First-principles data

When BaTeI [Immm] is calculated with hybrid DFT (HSE06), the computed band gap is 1.7 eV.

We ran hybrid DFT (HSE06) on Ba2SnBiO6 [Fm-3m] and found that its density of states within about 0.2 eV of the Fermi level is 0.096 states/eV per atom.

When CsAuTe2Se [C2/c] is calculated with PET-OMat-S (machine-learned potential), the bulk modulus is 11 GPa.

We ran rev-vdW-DF2 on calcium metavanadate [C2/m] (+0.5% uniaxial strain along [001]) and found that its energy relative to the unstrained cell is 0.069 meV/atom and its uniaxial stress, positive in tension is 0.321 GPa.

We ran DFT (LDA) on Hg5S2SeTe2 [C2/m] and found that its computed band gap is 0.0 eV.

We ran DFT (r2SCAN) on tetragonal silicon disulfide (+0.8% biaxial strain in the (100) plane) and found that its lattice constant c is 8.764 Å, its density is 2.264 g/cm³, its mean distance to the nearest neighbour is 2.138 Å, its shortest distance from Si to its first shell of neighbours is 2.137 Å, its longest distance from Si to its first shell of neighbours is 2.140 Å and its strain normal to the (100) plane is -0.349 %. Measurements on unstrained SiS2 (I-42d) find a = 5.42, c = 8.718 Å (X-ray diffraction). Measurements on unstrained SiS2 (orthorhombic, Ibam) find a density of 2.02 g/cm³.

When AgYTe2 [R3m] is calculated with rVV10 (remark: without LO-TO splitting), the top optical phonon is 205 cm-1.

We ran DFT-PBEsol on Ti4Pt4Sn3Si [Pmm2] and found that its bulk modulus is 157 GPa.

We ran DFT-PBEsol on In3GaS4 [Pm] and found that its density is 5.062 g/cm³, its mean distance to the nearest neighbour is 2.455 Å, its lattice constant b is 3.861 Å, its lattice constant c is 10.43 Å, its β of the conventional cell is 90.33 ° and its mean distance from In to its 4 nearest neighbours is 2.591 Å.

When In2AlGaN3As [Cm] is calculated with PET-OMat-S (machine-learned potential) (remark: doubtful: the cell and its end members may not have kept one structure), the energy of mixing from In2Ga2N3As and In2Al2N3As in the Cm structure is 2.275 meV/atom.

When Hf2WTiSi4 [Pmm2] is calculated with DFT-PBEsol, the lowest optical phonon at the zone centre (negative if imaginary) is 58.81 cm⁻¹.

We ran rVV10 on VW3Se7Te [P3m1] (remark: without LO-TO splitting) and found that its top optical phonon is 326 cm-1.

We ran HISS+SOC on Rb2NaInF6 [I4/m] (+2.4% biaxial strain in the (110) plane) and found that its computed smallest direct gap is 8.767 eV.

When gallium trichloride [P-1] (at 3 GPa) is calculated with rVV10, the lowest optical phonon at the zone centre (negative if imaginary) is 37.42 cm⁻¹.

We ran DFT-PBEsol on Ba3Sr [Cmmm] (remark: without LO-TO splitting) and found that its top optical phonon is 86 cm-1.

We ran rev-vdW-DF2 on Mg2Pb3S5 [R-3m] (remark: doubtful: it includes the strain energy of another functional's geometry) and found that its energy of formation is -1.0 eV/atom.

When HfZrPt2Ga4 [Amm2] is calculated with MS0, the energy of formation is -0.9 eV/atom.

When ZnGa2SeS3 [Cm] is calculated with r2SCAN+D4, the volume is 21 Å³/atom.

When SrMgZn2Ge2 [P-3m1] is calculated with MS0, the density of states within about 0.2 eV of the Fermi level is 0.169 states/eV per atom.

When scheelite lutetium niobate [I41/a] is calculated with N12, the hole mass (harmonic mean over directions) is 2.117 m_e.

We ran DFT (r2SCAN) on Sc2TaC2 [C2/c] and found that its density is 6.725 g/cm³, its mean distance to the nearest neighbour is 2.179 Å, its lattice constant a is 5.586 Å, its lattice constant b is 9.774 Å, its lattice constant c is 5.602 Å and its β of the conventional cell is 107.8 °.

When B3PAsSb [Cm] is calculated with optPBE-vdW, the volume is 15 Å³/atom.

When TaNb2Mo [Immm] is calculated with DFT (r2SCAN), the density is 11.09 g/cm³, the mean distance to the nearest neighbour is 2.775 Å, the lattice constant a is 3.246 Å, the lattice constant b is 4.565 Å, the lattice constant c is 9.353 Å and the mean distance from the Ta site to its 14 nearest neighbours is 3.014 Å.

When zinc metasilicate [R3c] is calculated with hybrid DFT (HSE06), the lowest optical phonon at the zone centre (negative if imaginary) is 109.5 cm⁻¹.

We ran HISS on In2AlP3 [P3m1] and found that its computed band gap is 2.4 eV.

We ran DFT-PBEsol on Cr2NiPtN [P4/mmm] and found that its density of states within about 0.4 eV of the Fermi level is 1.101 states/eV per atom, its spin polarisation near the Fermi level is 23.91 %, its highest zone-centre vibration of the computed cell is 719.6 cm⁻¹ and its largest spin moment on one atom is 1.180 μB.

We ran PET-OMat-S (machine-learned potential) on Ta2Nb2CN [P3m1] (-1% biaxial strain in the (11-20) plane) (remark: without LO-TO splitting) and found that its top optical phonon is 633 cm-1.

We ran WC on SrMgSi [P42/mmc] and found that its computed band gap is 0.0 eV.

We ran PET-OMAD-S (machine-learned potential) on GaAl5PAs5 [P3m1] and found that its volume is 22 Å³/atom.

When CsKH2S2 [Pm] (-1% biaxial strain in the (100) plane) is calculated with DFT (r2SCAN) (remark: without LO-TO splitting), the top optical phonon is 2658 cm-1.

When RbLiZnS2 [C2/c] (+3% biaxial strain in the (100) plane) is calculated with DFT-PBEsol, the lowest optical phonon at the zone centre (negative if imaginary) is 39.99 cm⁻¹, the mean electronic relative permittivity is 4.446 and the long-wavelength refractive index (mean over directions) is 2.108.

We ran DFT-PBEsol on ScHf2Ir3 [P4/mmm] and found that its bulk modulus is 201 GPa.